According to r²SCAN+U, Fe3V3Mo2O18 [P3] has an E_form of -2.0 eV/atom. At the r2SCAN meta-GGA level, Na2AgSbI6 [R3] shows a net magnetic moment μ of 0.0 μB/atom. At the r2SCAN meta-GGA level, Tl3ScF6 [C2/m] (nonmagnetic calculation) shows an E_form of -2.8 eV/atom. According to r²SCAN+rVV10, Cs2Pt(CN)6 [Fm-3m] has an atomic volume of 22 Å^3/atom. According to r2SCAN meta-GGA, Li2ReO3 [C2/m] has an atomic volume of 9 Å^3/atom. In experiments on Li2ReO3 (R3c), the volume is 8.79 Å³/atom (diffraction). At the r2SCAN meta-GGA level, LuHfF7 [P2_1] shows a computed band gap of 7.3 eV. At the DFT (PBE) level, TaNbWOs [Pnma] shows an E_form of -0.2 eV/atom. At the DFT (PBE) level, perovskite-type TmRh3B shows an atomic volume of 15 Å^3/atom. When TmRh3B (Pm-3m) is measured, the volume is 14.24 Å³/atom (diffraction). According to HSE06 hybrid DFT, Na2PtH6 [Fm-3m] has an atomic volume of 11 Å^3/atom. At the DFT (PBE) level, CoAlF6 [Fm-3m] shows a B_0 of 95 GPa. At the r2SCAN meta-GGA level, LiLaAl2 [Cmcm] shows a mass density of 3.38 g/cm³, a cohesive energy of 3.46 eV/atom and a DOS at the Fermi level of 0.642 per eV per atom. At the DFT (PBE) level, Mg2Ga [P-62c] shows a B_0 of 45 GPa.